Hf2CO (R-3m), Ta substituting for Hf, 1 in 14 by PBEsol → substitution energy E_sub 1.4 eV
PtBaSb (P-6m2, #187), substitutional Bi impurity at the Sb site, 1 in 8 by rSCAN (remark: doubtful: it includes the strain energy of another functional's geometry) → substitution energy E_sub 0.7 eV
SnSi2O6 (C2), neutral O vacancy (site 3 of 3), 36-atom cell, from the pure elements by PBE (remark: doubtful: it includes the strain energy of another functional's geometry) → formation energy 3.4 eV
GeSi2N4 (Pm, #6) by PBEsol → mean atomic volume 11 Å³/atom
wurtzite InN(11-20) slab (P63mc, #186), 7.1 Å film by PBEsol (remark: doubtful: it includes the strain energy of another functional's geometry) → surface energy γ 1.4 J m-2
BiSbSeTe2 (P21/m, #11), free-standing 2D crystal, 1 layer by PBE+D3(BJ) → effective mass of electrons 0.10 m₀
CoPd (R-3m), (11-20) surface, 6.7 Å film by PBE → electronic DOS in a window of about ±0.2 eV centered on the Fermi energy 1.365 states/eV per atom, spin polarization near the Fermi level -66.42 %, largest local spin magnetic moment μ_spin 2.075 μB
ordered Mg2Ge0.5Si0.5O4 (P3m1, #156) by HSE06@PBE → calculated largest energy gap near the Fermi level 5.834 eV, calculated HOMO-LUMO gap 5.834 eV
Ge2Si5C (Pmm2), neutral Si vacancy (site 3 of 3), 32-atom cell by PBE → electronic DOS in a window of about ±0.4 eV centered on the Fermi energy 0.192 states/eV per atom
ordered Si1.5Ge0.5N2O (P1, #1) by PBE → ΔHf -1.4 eV/atom
Nb2CO(10-10) slab (R-3m, #166), 5.5 Å film by PBE → avg. NN distance rNN 2.089 Å, slab thickness d between the centres of the outermost atoms 6.008 Å, separation of the closest pair of atoms 2.014 Å
Ti2HfN3 (Immm, #71) by r2SCAN+rVV10 → electronic DOS in a window of about ±0.4 eV centered on the Fermi energy 0.408 states/eV per atom
Li4H8O4Br3Cl (Pm, #6) by PBEsol → mean atomic volume 12 Å³/atom
ordered InSbTe0.5Se2.5, free-standing 2D crystal by PBE (remark: doubtful) → ionization potential 5.3 eV
Sn4SeTe3 (C2/m), Al substituting for Sn (next to 2 Se and 4 Te), 6.25% Al by PBEsol → average bond length at the dopant site (6 nearest neighbors) 2.867 Å
ordered Hf0.5Zr0.5O2 (P-4m2, #115), substitutional N impurity at the O site (next to 2 Hf), under -1% of biaxial strain in the (001) plane, 25% N by PW91 (remark: doubtful: the moment doesn't fit the electron count, so bands are partly filled on this k-mesh) → calculated largest energy gap near the Fermi level 2.341 eV, calculated HOMO-LUMO gap 0.000 eV
MoSi2-type Ni2Ta(001) slab, 7.8 Å film by PET-OMat-S (machine-learned potential) → surface energy γ 2.4 J m-2
HfZr2TiN4 (P4/mmm) by PBE → mean atomic volume 11 Å³/atom
In2GaSb3 (P3m1), (11-20) surface, 4.5 Å film by PET-OMAD-S (machine-learned potential) → surface energy γ 0.4 J m-2
LaAsO4 (I41/amd, #141) by MACE-MPA-0 (machine-learned potential) → mean atomic volume 15 Å³/atom
ordered MgZnSn0.5Si0.5O4 (Imm2, #44) by PBEsol → crystal density 5.104 g/cm3, avg. NN distance rNN 1.876 Å, cell parameter a 5.897 Å, b-axis lattice constant 5.970 Å, lattice parameter c 8.395 Å, avg. distance from Sn to its 4 NNs 1.946 Å
Ag2Li (P-3m1, #164), substitutional In impurity at the Ag site, 1 in 18 by PBE (remark: doubtful) → substitution energy E_sub -0.4 eV
half-Heusler SnAuSc (F-43m, #216) by r2SCAN → ΔHf -0.9 eV/atom
WNbO4 (P-6m2, #187), substitutional Sb impurity at the Nb site, 1 in 4 by vdW-DF-cx → electronic DOS in a window of about ±0.4 eV centered on the Fermi energy 0.263 states/eV per atom
TiGeO4 (P63mc) by PET-OMat-S (machine-learned potential) (remark: doubtful: the cell and its end members may not have kept one structure) → mixing enthalpy with respect to P63/mmc TiO2 and P63/mmc GeO2 -61.70 meV atom⁻¹
monteponite (CdO) by PBEsol → mean atomic volume 13 Å³/atom [observed: volume 12.95 Å³/atom (diffraction)]
ordered Cd0.4Zn0.6S0.8Se0.2 (R3m, #160), substitutional As impurity at the S site (site 1 of 4), 25% As by PBEsol (remark: doubtful) → net spin magnetic moment per cell 0.184 μB, largest local spin magnetic moment μ_spin 0.074 μB
In2Ru (Fddd, #70), neutral Ru vacancy, 24-atom cell, In-rich by PET-OMat-S (machine-learned potential) → formation energy 0.8 eV
Cu3Pd2(10-11) slab (R-3m, #166), 7.0 Å film by PBE → surface energy γ 1.6 J m-2
PdBi (P63/mmc, #194), neutral Pd antisite on the Bi site, 32-atom cell by PBEsol → electronic DOS in a window of about ±0.4 eV centered on the Fermi energy 0.519 states/eV per atom
SnZnN2(11-20) slab (P3m1, #156), 6.8 Å film by RPBE (remark: doubtful: it includes the strain energy of another functional's geometry) → surface energy γ 1.1 J m-2
ordered W0.5Mo0.5 (P4/mmm, #123) by PET-OMAD-S (machine-learned potential) → ΔHf 0.0 eV/atom